Simulation summary

When BaSm2CuO5 (space group Pnma) is calculated with DFT-LDA, the mean atomic volume is 13.7 Å³ per atom. As measured, BaSm2CuO5 (Pnma) has a volume of 14.42 Å³/atom (diffraction).